DFT results

Measurements on Zr2CuSb3 (P-4m2) find a volume of 22.51 Å³/atom (diffraction). Calculations on Zr2CuSb3 (P-4m2) (compare: mixture) with DFT-LDA yield a LDA equilibrium volume of 20.90 Å³ per atom and an energy of formation ΔEf (DFT-LDA) of -0.522 eV per atom.

With DFT-LDA, we obtain for ScBC (P6_3/mmc) (compare: mixture) a LDA equilibrium volume of 8.51 Å³ per atom and an energy of formation ΔEf (DFT-LDA) of -0.780 eV per atom.

Calculations on HoFe2Ge2 (I4/mmm) (compare: elements) with DFT-LDA (remark: 4f levels left out) yield a LDA equilibrium volume of 14.86 Å³ per atom and an energy of formation ΔEf (DFT-LDA) of -0.529 eV per atom.

With DFT-LDA, we obtain for Hf4PdC3 (R-3m) (compare: mixture) a LDA equilibrium volume of 13.49 Å³ per atom and an energy of formation ΔEf (DFT-LDA) of -0.907 eV per atom.

Measurements on GaNb4Se8 (F-43m) find a volume of 21.76 Å³/atom (diffraction). Calculations on GaNb4Se8 (F-43m) (compare: mixture) with DFT-LDA yield a LDA equilibrium volume of 20.89 Å³ per atom, an energy of formation ΔEf (DFT-LDA) of -0.852 eV per atom and a maximum local magnetic moment (LDA) of 0.00 μ_B.

Calculations on NdMo6Te8 (R-3) (compare: mixture) with DFT-LDA (remark: 4f levels left out) yield a LDA equilibrium volume of 23.47 Å³ per atom and an energy of formation ΔEf (DFT-LDA) of -0.408 eV per atom.

With DFT-LDA, we obtain for Li2NiGa (F-43m) (compare: mixture) a LDA equilibrium volume of 11.61 Å³ per atom and an energy of formation ΔEf (DFT-LDA) of -0.327 eV per atom.